Computed values

## α-As2Te3 in C2/m, (100) surface
r2SCAN+rVV10 results
surface energy: 0.21 J/m²

## La3MoO6 in R-3
r2SCAN+U results
bulk modulus: 124 GPa

## ordered Ga0.5Al1.5Te3 in P1
r2SCAN+rVV10 results
formation energy: -0.48 eV per atom

## SmNiGe3 in Cmmm
r2SCAN results
formation energy: -0.63 eV per atom

## LaBi2 in Cmce
r2SCAN results
logarithmic mean energy of the phonons that couple in r2SCAN: 7.0 meV
product of λ and the phonons' mean square energy: 26 meV²

## CsFe4Te4 in Pmmm
r2SCAN results
largest atomic moment: 3.16 μB
magnetisation: 0.00 T
lead of parallel spins over the best other order: -140 meV per magnetic atom

## VCrB8 in P2/m
r2SCAN+rVV10 results
density: 4.19 g/cm³
energy above competing phases: 77 meV/atom
cohesive energy: 6.21 eV/atom
states at Fermi level: 0.21 per eV per atom

## Nb3W in Immm, (015) surface
r2SCAN results
surface energy: 2.74 J/m²

## Ni3PtZn4 in Pmmm
r2SCAN results
formation energy: -0.34 eV per atom

## Ba6CoSc2Ta3O18 in P-3m1
r2SCAN+rVV10 results
shear modulus: 109 GPa
Young's modulus: 269 GPa

## FeTaO4 in Cmmm, temperature: 300, grain: 20
Boltzmann equation in PET-OMat, on a structure that the potential relaxed and DFT didn't results
mean lattice thermal conductivity at 300 K by the Boltzmann equation in a learned potential: 12.34 W/(m K)
lattice thermal conductivity in its best direction at 300 K by the Boltzmann equation in a learned potential: 20.06 W/(m K)
lattice thermal conductivity in its worst direction at 300 K by the Boltzmann equation in a learned potential: 5.69 W/(m K)
ratio of the best direction's lattice thermal conductivity to the worst's at 300 K by the Boltzmann equation in a learned potential: 3.53
mean lattice thermal conductivity with one isotope of each element at 300 K by the Boltzmann equation in a learned potential: 12.36 W/(m K)
mean width of the phonons, as a share of their frequency, at 300 K by the Boltzmann equation in a learned potential: 2.76 %

## tetragonal tungsten bronze Ba3Ta5O15
r2SCAN results
contrast of the reflectance between polarisations at 633 nm: 6 points
redness a* less yellowness b*: 6.0

## MgCd2Sb6 in I4122, (323) surface
r2SCAN+rVV10 results
surface energy: 0.57 J/m²

## Al3VO7 in R3m, temperature: 300
r2SCAN results
lattice thermal conductivity along c at 300 K by the Boltzmann equation in r2SCAN: 7.31 W/(m K)

## PbGe2Te3 in P3m1, temperature: 900, bands: hse06, carriers: electrons, doping: 19
phonons at Γ and the response to a field (r2SCAN+rVV10) results
static permittivity, as AMSET was given it: 174.5
polar phonon's effective energy: 17 meV

## Ba4Mg2B3C9O15N9 in P1
HSE06 results
electronic permittivity: 3.07
lowest optical vibration at Γ: 68 cm⁻¹
highest vibration at Γ, with the longitudinal shift: 1629 cm⁻¹

## TlIn3Te5 in R32
HSE06 results
computed band gap: 1.46 eV

## ZnBeS2 in P-4m2
r2SCAN+rVV10 results
bulk modulus: 90 GPa

## ScZr3Os4 in Im-3m
PBEsol results
density: 13.30 g/cm³
energy above competing phases: -2 meV/atom
states at Fermi level: 0.25 per eV per atom

## Pt3Zn2Ga in P4/mmm
optB86b-vdW results
density: 15.00 g/cm³
energy above competing phases: 39 meV/atom
states at Fermi level: 0.22 per eV per atom

## LiMgB4 in P6/mmm
r2SCAN results
bulk modulus: 121 GPa

## NaNbO3 in R3c
r2SCAN results
computed least direct gap: 3.33 eV
lab value: NaNbO3 (Pbcm): smallest direct gap 4.45 eV (295 K, spectroscopic ellipsometry)

## Be2H2Se in I-42d
r2SCAN results
volume: 10.7 Å³ per atom

## ordered Hg0.5Zn0.5I2 in I41cd
r2SCAN results
bulk modulus: 6 GPa